First-principles data

We ran HSE06 on Cr4Zn2CP [P-3m1] (remark: doubtful: it relaxed to a cell whose proportions differ from the given one's by over 8%) and found that its calculated bandgap energy is 0.00 eV.

We ran HSE06 on Sr3Rh7Cu2 [R-3m] (at 5 GPa) and found that its calculated bandgap energy is 0.00 eV.

We ran HSE06 on MoMnAs [P-43m] (+0.75% uniaxial strain along [110]) and found that its calculated bandgap energy is 0.00 eV.

When ZrVCu2Ga4 [P4mm] (+3% uniaxial strain along [100]) is calculated with HSE12s, the calculated bandgap energy is 0.00 eV.

When Co3PdMn2 [Amm2] is calculated with HSE06, the calculated bandgap energy is 0.00 eV.

When SnSi5C6 [R3] (-3% uniaxial strain along [0001], other dimensions held) is calculated with GFN1-xTB (tight binding), the calculated bandgap energy is 2.94 eV.

We ran HSE06 on Mn2Fe3Co2 [Cm] (+3.6% shear strain between [010] and [001]) and found that its calculated bandgap energy is 0.00 eV.

When MgPt6Ga [P4/mmm] is calculated with MN12-SX, the calculated bandgap energy is 0.00 eV.

We ran revTPSS on AlBNAs [P3m1] and found that its calculated bandgap energy is 0.00 eV.

When TiMn2Ga [Fm-3m] (on the lattice of TiRu2Ga) is calculated with r2SCAN-L (remark: doubtful), the calculated bandgap energy is 0.00 eV.

When SrZn5 [F-43m] (on the lattice of SrAg5) is calculated with PBEsol, the calculated bandgap energy is 0.00 eV.

We ran HSE06 on Sr3TiPbO7 [I4mm] and found that its calculated bandgap energy is 2.47 eV.

When Cu4Sn2SeSTe4 [Cm] is calculated with MS-B86bl, the calculated bandgap energy is 0.00 eV.

We ran r2SCAN on FePSe [Immm] and found that its calculated bandgap energy is 0.00 eV.

We ran revTPSS on Bi2RuAlO6 [R-3] and found that its calculated bandgap energy is 0.00 eV.

We ran r2SCAN on Hf5Ga2C3 [R-3m] (-0.8% biaxial strain in the (10-10) plane) and found that its calculated bandgap energy is 0.00 eV.

We ran M06-HF on In5GaP4Sb2 [Pmm2] (-0.8% biaxial strain in the (010) plane) and found that its calculated bandgap energy is 5.07 eV.

When GaAl5As4Sb2 [P3m1] (+5.4% shear strain between [0001] and [1-100]) is calculated with HSE06, the calculated bandgap energy is 0.56 eV.

When V2Mn3Au [P63/mmc] is calculated with HSE06, the calculated bandgap energy is 0.00 eV.

When indium antimonide (InSb) [Pmna] is calculated with PBEsol, the calculated bandgap energy is 0.00 eV. As measured, InSb (sphalerite, F-43m) has a band gap of 0.17 eV (300 K, direct).

We ran PBEsol on Ta2Ir [I4/mmm] (+2% uniaxial strain along [001], other dimensions held) and found that its calculated bandgap energy is 0.00 eV.

When Co2Ag2Ru3 [Cm] is calculated with PBEsol+DMFT, the calculated bandgap energy is 0.00 eV.

We ran SCAN on PbGe8Si3 [P3m1] and found that its calculated bandgap energy is 0.00 eV.

When B20 ruthenium monosilicide (-0.75% biaxial strain in the (111) plane) is calculated with HISS, the calculated bandgap energy is 1.00 eV. In the lab, unstrained RuSi (P213) shows a band gap of 0.31 eV (activated resistivity).

When MoRh [Pmma] is calculated with HSEsol, the calculated bandgap energy is 0.00 eV. When MoRh (phase not stated) is measured, the band gap is 0 eV (a metal, no gap).

When Cs2CrClBr5 [I4mm] (+1.2% biaxial strain in the (001) plane) is calculated with r2SCAN, the calculated bandgap energy is 0.00 eV.

We ran r2SCAN on Hf2ZrVMn2Si4 [Cm] (+2.4% uniaxial strain along [010]) and found that its calculated bandgap energy is 0.00 eV.

When Mo2CrRuN4 [P3m1] (P3m1 order with 4% unlike pairs) is calculated with HSE12s, the calculated bandgap energy is 0.00 eV.

When Nb2AlC MAX phase is calculated with HSE06, the calculated bandgap energy is 0.00 eV. As measured, it has a band gap of 0 eV (MAX phase, a metal, no gap).

When Ge2O3 [Pnma] is calculated with HSE06, the calculated bandgap energy is 4.04 eV.

We ran DD-r2SCANH on Ba2PbWO6 [C2/m] and found that its calculated bandgap energy is 3.40 eV.

When K2Li2SrP2 [R-3m] (-3% biaxial strain in the (0001) plane, other dimensions held) is calculated with r2SCAN, the calculated bandgap energy is 0.00 eV.